When Al2AsSb in P-4m2 (P = 4 GPa) is calculated with GW (G0W0@PBEsol), the computed Eg (direct) is 1.243 eV.
We ran HSE06@PBE on Zn2STe in R3m (-1% uniaxial strain along [0001]) and found that its computed Eg (direct) is 1.160 eV.
We ran HSE06@PBE on potassium tantalate (KTaO3) in Pm-3m (-4.5% axial strain along [001] at fixed cross-section) and found that its computed Eg (direct) is 4.552 eV. As measured, unstrained KTaO3 (Pm-3m) has a smallest direct gap of 4.35 eV (single crystal, spectroscopic ellipsometry).
When cooperite (platinum(II) sulfide) (+0.5% axial strain in the [001] direction) is calculated with HSE06, the computed Eg (direct) is 1.801 eV. In experiments on PtS (tetragonal, B17, P42/mmc), the band gap is 0.64 eV (polycrystal, thermal gap, p-type).